DFT results

Calculations on TiNb4Sn2Si (I4/mcm) with DFT (r2SCAN) yield a volume per atom of 17.9 Å3/atom. Calculations on SrCuSb (P63/mmc) with r2SCAN+rVV10 yield a volume per atom of 25.7 Å3/atom. With DFT (r2SCAN), we obtain for a BaNiGa2(010) slab (Cmcm) (NM calculation) an electron work function of 1.55 eV. With our DFT code (PBE), we obtain for the TiN gate on 1.8-nm-thick HfO2 and 0.5-nm-thick SiO2 with a capping plane containing 2 Al and an oxygen plane containing 2 N a threshold voltage of 0.284 V, a log10 of the gate leakage J_leak of -2.61 A/cm², a channel sheet density Ns of 7.62 10¹²/cm², an effective workfunction of 4.48 eV and an interfacial separation energy of 5.39 J/m2. Calculations on AuBe5-type UNi5 with DFT (r2SCAN) yield a maximum on-site magnetic moment of 0.81 Bohr magnetons, a volume magnetization μ0M of 0.02 T, an absolute value of the spin polarization at EF of 68 % and an energy change from FM to the most stable non-FM ordering of 11 meV per magnetic atom. Calculations on Au3Pd/Pd(111) at −1% strain, 300 °C, 10000 Pa with our DFT code (PBE) yield an energy of the most favorable exchange with the second layer of 0.23 eV, a ΔE‡(O + H) of 0.79 eV and a decimal logarithm of the time required for cleaning, in s of -3.39. With DFT (r2SCAN), we obtain for hardystonite (Ca2ZnSi2O7) a formation energy per atom of -3.00 eV atom⁻¹. With DFT (r2SCAN), we obtain for the (11-1) surface of Sr2Pd2In (C2/c) a surface energy of 0.77 J/m2. With rev-vdW-DF2, we obtain for PaTe3 (P21/m) a net spin moment of 0.00 Bohr magnetons per atom. Calculations on TaReO6 (C2) with r2SCAN+rVV10 yield a ρ of 7.27 g/cm³, an E_hull (compound itself excluded from the hull) of 22 meV atom⁻¹ and an atomization energy per atom of 6.45 eV atom⁻¹. With r2SCAN+rVV10, we obtain for Na3YCl6 (P-31c) a volume per atom of 24.8 Å3/atom. When Na3YCl6 (P21/c) is measured, the volume is 25.23 Å³/atom (293 K, diffraction). Calculations on Ba3Gd4O9 (R3) with DFT (r2SCAN) yield a calculated VBM–CBM gap of 3.85 eV. With hybrid DFT (HSE06), we obtain for HfS2 (P63/mmc) a calculated direct band gap of 1.78 eV. With DFT-PBEsol, we obtain for an Ag11Bi(001) slab (C2/m) a surface energy of 0.32 J/m2. Calculations on Y2O2(TeO3) (P21/m) with DFT (r2SCAN) yield a formation energy per atom of -2.87 eV atom⁻¹. Calculations on a Ba3PtN(100) slab (P21/c) with r2SCAN+rVV10 yield an electron work function of 2.44 eV. Calculations on the 1:1:1 Br/CH3/H-terminated Si(111) surface (ε = +3%) with DFT-PBEsol yield a grafting energy (ΔE_graft) of -0.162 eV per site. Calculations on CuI–CuBr alloy (20% CuBr) doped with Li to 10^16.35 cm⁻³ and grown at 225 °C at anion share 0.74 with VASP (PBEsol with hybrid band edges) yield a log₁₀ of the hole density in cm⁻³ of 18.43, a thermal ionisation energy of the acceptor of 0.167 eV and a base-10 logarithm of the compensating charge per cubic centimeter of 17.24. Calculations on TaRhTe2 (P3m1) with DFT (r2SCAN) yield a formation energy per atom of -0.51 eV atom⁻¹. Calculations on a neutral Mg vacancy in Mg2SiO4 (Fd-3m) with DFT (r2SCAN) yield a vacancy-induced Δμ_tot of 2 Bohr magnetons. With DFT (r2SCAN), we obtain for TiPt2Zn (Fm-3m) a net spin moment of 0.00 Bohr magnetons per atom. Calculations on Mg15Os6As2H36 (Imm2) with DFT (r2SCAN) yield a net spin moment of 0.00 Bohr magnetons per atom. With DFT (r2SCAN), we obtain for LiCaBi (Pnma) a formation energy per atom of -0.97 eV atom⁻¹. Calculations on a NaNb2O4(010) slab (Pmm2) with DFT (r2SCAN) yield a surface energy of 0.61 J/m2. Calculations on Sc2Pt2Hg (P4mm) with r2SCAN+rVV10 yield a net spin moment of 0.00 Bohr magnetons per atom. With r2SCAN+rVV10, we obtain for Ag3TaTe4 (P-43m) a ρ of 6.57 g/cm³, an E_hull (compound itself excluded from the hull) of 0 meV atom⁻¹ and an atomization energy per atom of 3.70 eV atom⁻¹. With our DFT code (r2SCAN), we obtain for 1700 °C-grown diamond (C) B-doped to 10^19.3 cm⁻³ a log₁₀ of the hole density in cm⁻³ of 18.20, a thermal ionisation energy of the acceptor of 0.244 eV and a chemical potential excess over saturation of -0.836 eV. With NEVPT2, we obtain for ScGaTeO6 (P312) a vertical excitation energy to the ⁴T2 state of Cr(III) of 1.50 eV and a position of the Cr³⁺ ⁴T_1(⁴F) absorption band of 2.38 eV. Calculations on LaZrTa5W3 (P4/nmm) with DFT (r2SCAN) yield a net spin moment of 0.00 Bohr magnetons per atom. With DFT (r2SCAN), we obtain for AcAl11SiO17N2 (Cmc21) a volume per atom of 9.3 Å3/atom. With DFT (r2SCAN), we obtain for LiZr4Se5 (R3m) a net spin moment of 0.00 Bohr magnetons per atom. With DFT-PBE, we obtain for La2MgIr (Fm-3m) a volume per atom of 25.9 Å3/atom.